DFT results

## TlBiO$_3$ (space group R3c)
rev-vdW-DF2 results
magnetic moment per atom: 0.00 Bohr magnetons per atom

## Ba4Ag4Ge2Te9 (space group Pbam)
r²SCAN results
magnetic moment per atom: 0.00 Bohr magnetons per atom

## ZrSnO$_3$ (space group R$\bar{3}$)
r²SCAN results
magnetic moment per atom: 0.00 Bohr magnetons per atom

## SrMo$_6$Te$_6$ (space group P$\bar{6}$)
r²SCAN results
magnetic moment per atom: 0.00 Bohr magnetons per atom

## Zn$_2$AlO$_2$N (space group P6$_3$mc)
HSE results
magnetic moment per atom: 0.00 Bohr magnetons per atom

## Ta7Ru6B8 (space group P6/m)
r²SCAN results
magnetic moment per atom: 0.00 Bohr magnetons per atom

## Zr$_7$NbN$_8$ (space group Fm$\bar{3}$m)
r²SCAN results
magnetic moment per atom: 0.00 Bohr magnetons per atom

## YbAl$_2$Ge$_2$ (space group P$\bar{3}$m1)
r²SCAN results
magnetic moment per atom: 0.00 Bohr magnetons per atom

## Ba$_3$Pt$_8$Tl (space group R3m)
GGA-PBEsol results
magnetic moment per atom: 0.00 Bohr magnetons per atom

## body-centered tetragonal In
r²SCAN results
magnetic moment per atom: 0.00 Bohr magnetons per atom

## GdMgPt (space group P$\bar{6}$2m)
r²SCAN results
magnetic moment per atom: 2.52 Bohr magnetons per atom
expt.: saturation moment per atom 2.407 μB (saturation magnetization)

## AlTaO$_4$ (space group Cmmm)
r²SCAN results
magnetic moment per atom: 0.00 Bohr magnetons per atom